Computed values

Cd3Zn3S2Te4 [P3m1, No. 156] was studied in MACE-MPA-0 (machine-learned potential) (remark: without LO-TO splitting), where its highest Γ-point phonon frequency equals 266 cm^-1.
TiNBr [R-3m, No. 166] was studied in rVV10 (remark: without LO-TO splitting), where its highest Γ-point phonon frequency equals 592 cm^-1.
Within r²SCAN, NaBeSb [P-6m2, No. 187] (remark: without LO-TO splitting) is found to have a highest Γ-point phonon frequency of 535 cm^-1.
In the lab, unstrained BaTiO3 (R3m) shows a highest zone-centre phonon of 522 cm⁻¹ (single crystal, Raman scattering). rhombohedral BaTiO3 [R3m, No. 160] (+0.75% uniaxial strain parallel to [11-20]) was studied in r²SCAN (remark: without LO-TO splitting), where its highest Γ-point phonon frequency equals 543 cm^-1.
Within GGA-PBEsol, Rh3PtGa2 [P2/m, No. 10] (+3% isotropic strain within the (001) plane) (remark: without LO-TO splitting) is found to have a highest Γ-point phonon frequency of 248 cm^-1.
Within r²SCAN, Sr2AuSb [Amm2] (remark: without LO-TO splitting) is found to have a highest Γ-point phonon frequency of 136 cm^-1.
Measurements on Sn3O4 (monoclinic, P21/c) find a highest zone-centre phonon of 700 cm⁻¹ (film, 295 K, Raman). Within LDA, Sn3O4 [P21/c, No. 14] (remark: without LO-TO splitting) is found to have a highest Γ-point phonon frequency of 701 cm^-1.
Within GGA-PBEsol, Mg2HgZn3Te6 [P3m1] (on the lattice of Cd2HgZn3Te6) (remark: without LO-TO splitting) is found to have a highest Γ-point phonon frequency of 280 cm^-1.
KHCl2 [R-3m, No. 166] was studied in LDA (remark: without LO-TO splitting), where its highest Γ-point phonon frequency equals 1065 cm^-1.
Ra2YBiO6 [C2/m] was studied in r²SCAN (remark: doubtful; without LO-TO splitting), where its highest Γ-point phonon frequency equals 684 cm^-1.
MgCuPdZn [F-43m, No. 216] was studied in GGA-PBEsol (remark: without LO-TO splitting), where its highest Γ-point phonon frequency equals 291 cm^-1.
Within r²SCAN, KRuF6 [R-3, No. 148] (remark: without LO-TO splitting) is found to have a highest Γ-point phonon frequency of 659 cm^-1.